First-principles data

In experiments on Sr(NO3)2 (Pa-3), the C44 is 14.6 GPa (single crystal, 293 K, ultrasonic).
Q: What does optB86b-vdW give for strontium nitrate [Pa-3]?
A: The elastic tensor component C33 is 47.7 GPa, the elastic tensor component C44 is 19.9 GPa and the elastic tensor component C66 is 19.9 GPa.

Task: estimate the revPBE+D3 result for PbAlO(BO3) [Pnma].
Answer: elastic tensor component C33 153 GPa, elastic tensor component C44 88.9 GPa and elastic tensor component C66 55.6 GPa

In experiments on Sr (Fm-3m), the C44 is 9.9 GPa (from measured phonon spectra).
Q: What does rev-vdW-DF2 give for α-strontium?
A: The elastic tensor component C33 is 15.3 GPa, the elastic tensor component C44 is 15.3 GPa and the elastic tensor component C66 is 15.3 GPa.

Experiment gives EuTe (Fm-3m) a C44 of 16.3 GPa (77.6 K).
Task: estimate the HSEsol result for rock-salt EuTe [Fm-3m].
Answer: elastic tensor component C33 95.5 GPa, elastic tensor component C44 16.5 GPa and elastic tensor component C66 16.5 GPa

Measurements on NiAl (Pm-3m) find a C44 of 112 GPa (B2, single crystal, 298 K).
Task: estimate the PBE result for B2 NiAl [Pm-3m].
Answer: elastic tensor component C33 208 GPa, elastic tensor component C44 117 GPa and elastic tensor component C66 117 GPa

In experiments on LaB6 (Pm-3m), the C44 is 90.1 GPa (single crystal, 300 K, sound velocity).
Task: estimate the r2SCAN0 result for lanthanum hexaboride [Pm-3m].
Answer: elastic tensor component C33 506 GPa, elastic tensor component C44 93.7 GPa and elastic tensor component C66 93.7 GPa

Q: What does PBE give for calcium metagermanate perovskite [Pnma]?
A: The elastic tensor component C33 is 291 GPa, the elastic tensor component C44 is 109 GPa and the elastic tensor component C66 is 128 GPa.

Q: What does r2SCAN+D4 give for C14 Laves phase TiCr2?
A: The elastic tensor component C33 is 312 GPa, the elastic tensor component C44 is 58.7 GPa and the elastic tensor component C66 is 93.3 GPa.

When FeCO3 (R-3c) is measured, the C33 is 125 GPa (by Brillouin spectroscopy), the C44 is 41 GPa (by Brillouin spectroscopy) and the C66 is 59 GPa (give or take 3, by Brillouin spectroscopy).
Task: estimate the r2SCAN0 result for calcite-type iron carbonate.
Answer: elastic tensor component C33 152 GPa, elastic tensor component C44 41.9 GPa and elastic tensor component C66 56.5 GPa

Task: estimate the LDA result for mullite-type Bi2Ga4O9.
Answer: elastic tensor component C33 220 GPa, elastic tensor component C44 65.9 GPa and elastic tensor component C66 76.6 GPa

Task: estimate the PBEsol result for α-Sr3(PO4)2 [R-3m].
Answer: elastic tensor component C33 198 GPa, elastic tensor component C44 45.0 GPa and elastic tensor component C66 44.3 GPa

Q: What does MS2 give for cobalt triantimonide skutterudite?
A: The elastic tensor component C33 is 203 GPa, the elastic tensor component C44 is 54.7 GPa and the elastic tensor component C66 is 54.7 GPa.

Q: What does BEEF-vdW give for MnP-type cobalt monophosphide?
A: The elastic tensor component C33 is 313 GPa, the elastic tensor component C44 is 111 GPa and the elastic tensor component C66 is 114 GPa.

Experimentally, NbO2 (I41/a) has a C33 of 388 GPa (low-temperature phase (distorted rutile), single crystal, low temperature), a C44 of 94 GPa (low-temperature phase (distorted rutile), at low temperature) and a C66 of 57 GPa (low-temperature phase (distorted rutile), at low temperature).
Q: What does PBE+D3 give for α-NbO2 [I41/a]?
A: The elastic tensor component C33 is 372 GPa, the elastic tensor component C44 is 84.0 GPa and the elastic tensor component C66 is 48.7 GPa.

Task: estimate the BLYP result for cadmium orthosilicate [Fddd].
Answer: elastic tensor component C33 236 GPa, elastic tensor component C44 22.5 GPa and elastic tensor component C66 32.8 GPa

Q: What does PBEsol give for orthorhombic lanthanum gallate?
A: The elastic tensor component C33 is 310 GPa, the elastic tensor component C44 is 94.2 GPa and the elastic tensor component C66 is 95.3 GPa.

Q: What does vdW-DF2 give for θ-CuAl2 [I4/mcm]?
A: The elastic tensor component C33 is 143 GPa, the elastic tensor component C44 is 13.3 GPa and the elastic tensor component C66 is 27.2 GPa.

As measured, KI (Fm-3m) has a C44 of 3.7 GPa (cubic, single crystal, 298 K).
Q: What does r2SCAN+D3 give for rock-salt potassium iodide?
A: The elastic tensor component C33 is 34.9 GPa, the elastic tensor component C44 is 3.9 GPa and the elastic tensor component C66 is 3.9 GPa.

Task: estimate the AM05 result for H-phase Ti2CS.
Answer: elastic tensor component C33 381 GPa, elastic tensor component C44 181 GPa and elastic tensor component C66 126 GPa

Task: estimate the BEEF-vdW result for bixbyite In2O3 [Ia-3].
Answer: elastic tensor component C33 215 GPa, elastic tensor component C44 54.9 GPa and elastic tensor component C66 54.9 GPa

Q: What does r2SCAN0 give for antifluorite beryllium carbide?
A: The elastic tensor component C33 is 632 GPa, the elastic tensor component C44 is 222 GPa and the elastic tensor component C66 is 222 GPa.

Q: What does rev-vdW-DF2 give for CeOs4P12 [Im-3]?
A: The elastic tensor component C33 is 347 GPa, the elastic tensor component C44 is 118 GPa and the elastic tensor component C66 is 118 GPa.

Experimentally, CdGeAs2 (I-42d) has a C33 of 86.6 GPa (single crystal), a C44 of 42.1 GPa (tetragonal, single crystal, 298 K) and a C66 of 42.3 GPa (single crystal).
Q: What does BEEF-vdW give for chalcopyrite cadmium germanium arsenide?
A: The elastic tensor component C33 is 65.7 GPa, the elastic tensor component C44 is 34.9 GPa and the elastic tensor component C66 is 32.4 GPa.

As measured, Fe2O3 (R-3c) has a C33 of 299.2 GPa (single crystal, 298 K, ultrasonic), a C44 of 85.3 GPa (hematite, single crystal, natural crystal, slightly imperfect) and a C66 of 93.5 GPa (hematite, single crystal).
Task: estimate the HSE06 result for α-Fe2O3 [R-3c].
Answer: elastic tensor component C33 329 GPa, elastic tensor component C44 88.4 GPa and elastic tensor component C66 97.5 GPa